First-principles data

Ba2NbSnO6 in P4/mmm, -0.75% biaxial strain in the (001) plane; PBEsol (remark: doubtful); shortest O–neighbor distance in the first coordination shell: 1.982 Å; longest O bond length in the first coordination shell: 2.187 Å
rhombohedral PtCo3SnS2 in R-3m, +1.6% uniaxial strain along [0001]; PET-OMat-S (machine-learned potential); volume: 15.1 Å3/atom
orthorhombic SnTiO3 in Amm2, at 10 GPa; PET-OMAD-S (machine-learned potential); volume: 11.5 Å3/atom
cubic PbSi in F-43m; PBEsol+SOC (remark: doubtful); density of states within about 0.2 eV of the Fermi energy: 0.119 states/eV per atom
tetragonal Sr2ZrHfO6 in I4/m; vdW-DF-C09 (remark: doubtful: it includes the strain energy of another functional's geometry); structural energy difference relative to the Amm2 form: -39.02 meV per atom
RuO2 in P42/mnm; r²SCAN; volume: 10.4 Å3/atom; vs expt.: volume 10.45 Å³/atom (diffraction)
zircon (ZrSiO4), +3% biaxial strain in the (100) plane; PET-OMAD-S+D3(BJ) (machine-learned potential); E_strained − E_unstrained: 29.14 meV per atom; half-trace of the in-plane stress tensor (compression negative): 13.61 GPa
Ag2CuHgAs2S6 in P1; r²SCAN; E_f: -0.17 eV atom⁻¹
orthorhombic Ta3Ru2Rh2Co5 in Pmm2; MACE-MPA-0 (machine-learned potential); volume: 13.4 Å3/atom
rhombohedral Ti3Ta2Nb2N7 in R3m, at 6 GPa; rSCAN; volume: 10.0 Å3/atom
hexagonal Tl3Pb in P6_3/mmc; LDA; a: 6.750 Å; lattice constant c: 5.581 Å; mass density: 12.37 g/cm³; mean NN distance: 3.363 Å
Sb2TeSe in P3m1; PET-OMAD-S (machine-learned potential) (remark: doubtful: it includes the strain energy of another functional's geometry); E_f: -0.15 eV atom⁻¹
trigonal Cr2MoO9 in P-3m1; PBEsol; density of states within about 0.4 eV of the Fermi energy: 0.498 states/eV per atom
shandite-type Co3Sn2S2, spins alternating (0001) planes; PBE; density of states within about 0.4 eV of the Fermi energy: 0.548 states/eV per atom; largest local magnetic moment (spin contribution): 0.210 μ_B; vs expt.: Co3Sn2S2 (rhombohedral shandite-type kagome, R-3m): ordered moment 0.269 μB (for Co, 2 K, neutron powder diffraction)
hexagonal indium monosulfide in P6_3/mmc; PET-OMat-S+D3(BJ) (machine-learned potential) (remark: without LO-TO splitting); highest optical phonon frequency at Γ: 296 cm^-1; vs expt.: InS (Pnnm): highest zone-centre phonon 317.6 cm⁻¹ (single crystal, 300 K, Raman scattering)
GeBi2Te4, 2D sheet, +1% biaxial strain in its plane; r²SCAN (remark: doubtful); ionisation energy: 4.78 eV
tetragonal MgAl2HfO6 in I-42m; WC (remark: doubtful: it includes the strain energy of another functional's geometry); E_f: -2.99 eV atom⁻¹
CdCl2-type nickel(II) chloride, at 4.5 GPa; r²SCAN; net magnetic moment μ: 0.67 Bohr magnetons per atom
K2TaNbO6 in P4/mmm; r²SCAN; calculated Eg (direct): 2.175 eV
MoZrS4 in Cmmm, at 2 GPa; PET-OMAD-S (machine-learned potential); volume: 19.8 Å3/atom
HfZrNiP in Pm; MACE-MPA-0 (machine-learned potential) (remark: without LO-TO splitting); highest optical phonon frequency at Γ: 321 cm^-1
Pb2Si3C3Sn2 in R3m, on the lattice of Ge2Si3C3Sn2; rev-vdW-DF2; density of states within about 0.2 eV of the Fermi energy: 0.226 states/eV per atom
Bi2InSbTe6, 2D sheet, +0.5% biaxial strain in its plane; rSCAN (remark: doubtful); electron affinity (EA): 4.64 eV
trigonal TaNbS4 in P-3m1, +2.4% uniaxial strain along [1-100]; PBE+D3(BJ); density of states within about 0.4 eV of the Fermi energy: 0.489 states/eV per atom; E_strained − E_unstrained: 4.855 meV per atom; σ_uniaxial (tensile > 0): 3.621 GPa
RuCo2Ni in P4/mmm; PBEsol (remark: not the ground state); intraband plasma frequency ωp (E ∥ c): 5.202 eV; ⟨ρλ⟩ (orientational average): 5.124 10⁻¹⁶ Ω m²; ρ0λ within the basal plane: 4.628 10⁻¹⁶ Ω m²; ρλ along the c-axis: 6.520 10⁻¹⁶ Ω m²
trigonal silicon carbide in P3m1, +2.4% biaxial strain in the (10-10) plane, other dimensions held; PBEsol; E_strained − E_unstrained: 20.10 meV per atom; half-trace of the in-plane stress tensor (compression negative): 12.64 GPa
α-quartz silicon dioxide in P3_221, +1.5% biaxial strain in the (11-20) plane; Tersoff (force field); E_strained − E_unstrained: 2.248 meV per atom; half-trace of the in-plane stress tensor (compression negative): 1.744 GPa
tetragonal BTO in P4mm, -1.5% biaxial strain in the (001) plane; rigid-ion Morse (force field) (remark: doubtful); volume: 12.7 Å3/atom; vs expt.: unstrained BaTiO3 (P4mm): volume 12.85 Å³/atom (diffraction)
K2ReCl3Br3 in R3m; r²SCAN; net magnetic moment μ: 0.33 Bohr magnetons per atom
monoclinic Zr6TiGeO16 in C2; revTPSS; hole effective mass mh* harmonically averaged over directions: 1.858 m_e
W2Se3S, 2D sheet, +2% biaxial strain in its plane; WC; ionisation energy: 5.34 eV
orthorhombic BC2N in Pmm2, -0.75% biaxial strain in the (100) plane; GW (G₀W₀@PBE); calculated energy gap: 3.03 eV; vs expt.: unstrained BC2N (phase not stated): band gap 2.0 eV